{"compound": "magnesium metaborate (MgB2O4)", "space_group": "C2/c, #15", "method": "HSE06", "calculated bandgap [eV]": 8.7}
{"compound": "PAt3O4", "space_group": "P21/m, #11", "method": "r²SCAN+rVV10", "calculated bandgap [eV]": 0.0}
{"compound": "ScNb3Mn4Be4", "space_group": "P-4m2", "method": "r²SCAN", "calculated bandgap [eV]": 0.0}
{"compound": "PdS2O7", "space_group": "P63/m", "method": "HSE06", "calculated bandgap [eV]": 2.3}
{"compound": "SnIrO4", "space_group": "P2/c, #13", "method": "r²SCAN+rVV10", "calculated bandgap [eV]": 0.3}
{"compound": "K2CuTiO4", "space_group": "P-4n2", "method": "r²SCAN+rVV10", "calculated bandgap [eV]": 1.4}
{"compound": "ZrWO5", "space_group": "P-1, #2", "method": "r²SCAN+rVV10", "calculated bandgap [eV]": 2.8}
{"compound": "Pb2HfO4", "space_group": "Pbam", "method": "HSE06", "calculated bandgap [eV]": 3.0}
{"compound": "Ti3Nb2Sb", "space_group": "P-3c1, #165", "method": "r²SCAN", "calculated bandgap [eV]": 0.0}
{"compound": "Ti3CTe", "space_group": "Cmcm, #63", "method": "r²SCAN+rVV10", "calculated bandgap [eV]": 0.0}
{"compound": "Ge2SiO6", "space_group": "C2, #5", "method": "HSE06", "calculated bandgap [eV]": 6.1}
{"compound": "GaWN3", "space_group": "Pmn21, #31", "method": "r²SCAN", "calculated bandgap [eV]": 0.4}
{"compound": "antimony tetroxide (SbO2)", "space_group": "P-1, #2", "method": "r²SCAN", "calculated bandgap [eV]": 3.2, "experiment": "SbO2 (phase not stated): optical gap 2.95 eV (UV spectroscopy)"}
{"compound": "Lu3InC", "space_group": "Pm-3m", "method": "PBEsol", "calculated bandgap [eV]": 0.0}
{"compound": "Sr2MoO4", "space_group": "Cmce", "system": "no spin", "method": "r²SCAN+U", "calculated bandgap [eV]": 0.0, "experiment": "Sr2MoO4 (I4/mmm): band gap 0 eV (a metal, no gap)"}
{"compound": "NaLiCdSiSe4", "space_group": "Pc", "method": "HSE06", "calculated bandgap [eV]": 3.2}
{"compound": "Ba3IrO5", "space_group": "I4/mmm", "method": "r²SCAN", "calculated bandgap [eV]": 1.1}
{"compound": "Ba2Zn4Mn2As2Te5", "space_group": "I-4m2", "method": "HSE06", "calculated bandgap [eV]": 1.4}
{"compound": "MnAl3N4", "space_group": "P-4m2, #115", "method": "r²SCAN", "calculated bandgap [eV]": 0.0}
{"compound": "CuHf2O5", "space_group": "P1, #1", "method": "r²SCAN", "calculated bandgap [eV]": 0.6}
{"compound": "Ta2Au2Ge", "space_group": "P4/n, #85", "method": "r²SCAN", "calculated bandgap [eV]": 0.0}
{"compound": "CuGaSnGeAs4", "space_group": "I-4", "method": "HSE06 with spin-orbit coupling", "calculated bandgap [eV]": 0.1}
{"compound": "orthorhombic perovskite barium zirconium sulfide", "method": "G0W0 with spin-orbit coupling", "calculated bandgap [eV]": 1.9, "experiment": "band gap 1.92 eV (single crystal, 295 K, band-to-band photoluminescence)"}
{"compound": "SrCaVWO6", "space_group": "P-1", "method": "HSE06", "calculated bandgap [eV]": 1.3}
{"compound": "Ni2ZrRuCl12", "space_group": "Pc, #7", "method": "r²SCAN+U+rVV10", "calculated bandgap [eV]": 0.0}
{"compound": "CuTiTaO5", "space_group": "P21, #4", "method": "HSE06", "calculated bandgap [eV]": 2.5}
{"compound": "Cs3OsO4", "space_group": "I4/mmm", "method": "HSE06", "calculated bandgap [eV]": 1.6}
{"compound": "Al9P", "space_group": "Cmc21", "system": "no spin", "method": "r²SCAN", "calculated bandgap [eV]": 0.0}
{"compound": "Er2Fe14Co3", "space_group": "R-3m, #166", "method": "r²SCAN", "remark": "4f levels left out", "calculated bandgap [eV]": 0.0}
{"compound": "zinc aluminum selenide (ZnAl2Se4)", "space_group": "I41/a, #88", "method": "DD-r²SCANH with spin-orbit coupling", "calculated bandgap [eV]": 4.8, "experiment": "ZnAl2Se4 (phase not stated): band gap 3.68 eV (single crystal, 10 K, direct, A exciton series limit, E||c, excitonic reflection spectra)"}
{"compound": "Y2MgMoO6", "space_group": "Pmmn, #59", "method": "r²SCAN+U", "calculated bandgap [eV]": 1.4}
{"compound": "MgFe3AlZrO9", "space_group": "P3c1", "method": "HSE06", "calculated bandgap [eV]": 3.0}